Fe$_{3}$Co$_{3}$Pt$_{2}$ in #47
functional: DFT-PBEsol
near-Fermi-level density of states (DOS, window half-width ≈ 0.2 eV): 0.983 states/eV per atom
spin polarization around the Fermi energy: -55.67 %
largest local magnetic moment (spin contribution): 2.785 μ_B

Hf$_{2}$ZrTi$_{2}$N$_{5}$ in #44, under biaxial strain of +2% in the (001) plane
functional: DFT-PBEsol
cell length a: 3.172 Å
lattice parameter b: 4.504 Å
cell length c: 15.36 Å
ρ: 9.294 g cm⁻³
avg. NN distance r$_{NN}$: 2.181 Å
smallest first-neighbour distance of hafnium: 2.190 Å

MgSn$_{3}$O$_{4}$ in #99
functional: rev-vdW-DF2
theoretical electronic band gap: 1.2 eV

HInO$_{2}$ in #31
functional: DFT-PBE
cell length a: 3.337 Å
lattice parameter b: 4.643 Å
cell length c: 5.373 Å
ρ: 5.898 g cm⁻³
avg. NN distance r$_{NN}$: 1.446 Å
lab value: a = 3.27, b = 4.56, c = 5.26 Å (diffraction, on the paper's own axes), density = 6.25 g/cm³ (X-ray density)

GeIn2S2Te2 in I-4m2
functional: PET-OMAD-S (machine-learned potential)
average volume per atom: 26 Å³ per atom

HfTaMoC$_{3}$ in #156, applied [1$\bar{1}$00]–[11$\bar{2}$0] shear of +4.5%
functional: DFT (r2SCAN)
avg. NN distance r$_{NN}$: 2.197 Å
smallest first-neighbour distance of hafnium: 2.234 Å
d$_{max}$ from Hf to its first coordination shell: 2.329 Å

HfZrO$_{4}$ in #7, under biaxial strain of -1.6% in the (001) plane
functional: GLLB-SC
electron effective mass m*: 2.04 m_e

LuSiGeNbO$_{8}$ in #119, P = 4 GPa
functional: DFT-PBE
remark: without LO-TO splitting
highest-frequency Γ mode without LO–TO splitting: 1024 1/cm

TiSi$_{2}$C$_{3}$ in #156, under biaxial strain of -1.5% in the (0001) plane
functional: DFT-PBEsol
average volume per atom: 11 Å³ per atom

GaAlO3 in R3
functional: DFT-PBEsol
remark: doubtful: it includes the strain energy of another functional's geometry
ΔE vs. R32 order: -1.020 meV/atom

InAlO$_{3}$ in #12
functional: MACE-MPA-0 (machine-learned potential)
softest optical mode frequency at q = 0 (negative if unstable): -29.98 1/cm

GeSi$_{3}$ in #10, under biaxial strain of +2.4% in the (001) plane
functional: DFT-PBE
average volume per atom: 22 Å³ per atom

Al$_{2}$B$_{4}$N$_{5}$P in #164
functional: PBE+D3(BJ)
average volume per atom: 11 Å³ per atom

Li$_{2}$SnN$_{2}$ in #164, applied [0001]–[1$\bar{1}$00] shear of +1.12%
functional: DFT-PBEsol
remark: without LO-TO splitting
highest-frequency Γ mode without LO–TO splitting: 573 1/cm

Ba5Eu2Pd13 in P-3m1
functional: PBE+U
cell length a: 5.639 Å
cell length c: 16.36 Å

Rb2CuCl4 in Cmce, +2% biaxial strain in the (001) plane, other dimensions held
functional: vdW-DF-cx
largest local magnetic moment (spin contribution): 0.450 μ_B